Simulation summary

- ordered TaW0.5Mo1.5N2 (space group No. 99): PBEsol+DMFT largest local d moment surviving at long times in the paramagnet 0.071 μ_B, largest instantaneous d-shell moment m_inst 1.699 μ_B
- Co2Cu2Ni intermetallic (space group No. 12): optB88-vdW+SOC magnetic moment 0.7 μ_B/atom
- Sr3Ga2GeSi (space group C2), As substituting for Ge, 1 in 5: HSE06 hybrid DFT substitution energy -0.7 eV
- GaIn5Se3S3 (space group No. 156), Si_Ga, on 1 of 4 sublattice sites: HSE06+D3(BJ) (remark: doubtful) theoretical widest gap in the density of states around E_F 0.917 eV, cell spin magnetic moment 0.500 μ_B, highest spin magnetic moment among all atomic sites 0.036 μ_B
- WNbTaHfC4 (space group No. 8): r2SCAN+SOC (remark: doubtful: it includes the strain energy of another functional's geometry) E_mix (ref. HfNb2WC4 and HfTa2WC4, both Cm) -1.034 meV per atom
- ScAuZnAl intermetallic (space group No. 216), (110) surface plane, thickness t = 9.1 Å: optB88-vdW vacuum work function 4.4 eV
- Zr5Fe4Co intermetallic (space group No. 123): EAM (force field) B_0 141 GPa
- TaIr8Al27 intermetallic (space group No. 8), near configuration: r2SCAN+SOC (remark: doubtful: it includes the strain energy of another functional's geometry) pair interaction energy (negative = attractive) -0.001 eV
- MnNi3Zn2 intermetallic (space group No. 164), (10-10) surface plane, thickness t = 10.4 Å: DFT (PBEsol) vacuum work function 4.4 eV
- AuLaAsH (11-20) (space group No. 156), thickness t = 6.5 Å: DFT (PBEsol) surface energy 0.9 J m-2
- Ti2Te3 (space group C2/m), (001) surface, 17.3 Å film: MS-B86bl electron affinity χ 4.2 eV
- Sr5MgZn2 intermetallic (space group No. 69), Zr_Sr (9-fold site), on 1 of 20 sublattice sites: DFT (PBEsol) lattice parameter a 12.08 Å, unit-cell parameter b 12.14 Å, cell length c 15.48 Å, average of the 9 shortest interatomic distances from the doping site 3.348 Å, relative change in mean atomic volume -3.147 %
- copper tantalum oxide CuTa2O6 (space group No. 2): r2SCAN meta-GGA (remark: not the ground state) average volume per atom 12 Å³/atom
- SrMg2Rh2 intermetallic (space group No. 127), (100) surface plane, thickness t = 3.9 Å: HISS (remark: doubtful: it includes the strain energy of another functional's geometry) surface energy 1.1 J m-2
- ZrTiPd (space group P4/nmm), Sc substituting for Zr, 1 in 8: DFT (PBEsol) substitution energy -0.1 eV
- potassium lithium zinc oxide KLiZnO2 (space group No. 12), Cd_Zn, on 1 of 6 sublattice sites: PBEsol+D3(BJ) (remark: doubtful: it includes the strain energy of another functional's geometry) substitution energy 1.3 eV
- potassium rhodium phosphide KRh2P2 (space group No. 139), (100) surface plane, thickness t = 3.9 Å: WC mean density of states in a window of roughly ±0.2 eV centred on E_F 0.884 states/eV per atom
- rock-salt NdN: r2SCAN meta-GGA average volume per atom 17 Å³/atom; vs lab value: volume = 16.87 Å³/atom (diffraction)
- CrCo2Ge (space group Fm-3m), (110) surface, 4.0 Å film: WC magnetic moment 0.6 μ_B/atom
- alpha-GeSe (space group Pnma), Sn substituting for Se, 1 in 16: r2SCAN+rVV10 theoretical energy of the lowest unoccupied state relative to the highest occupied state 0.192 eV
- LaYGa2 intermetallic (space group No. 123): PET-OMat-S (machine-learned potential) (remark: without LO-TO splitting) highest-frequency Γ mode without LO–TO splitting 150 cm⁻¹
- RhAl8 intermetallic (space group No. 139), (100) surface plane, thickness t = 4.2 Å: WC (remark: doubtful: it includes the strain energy of another functional's geometry) surface energy 1.3 J m-2
- YbCoIn5 intermetallic (space group No. 123): HSE03 (remark: doubtful) mean density of states in a window of roughly ±0.4 eV centred on E_F 0.385 states/eV per atom
- ordered Y2OI0.5Br1.5 (space group No. 8): rev-vdW-DF2 heat of formation -2.4 eV per atom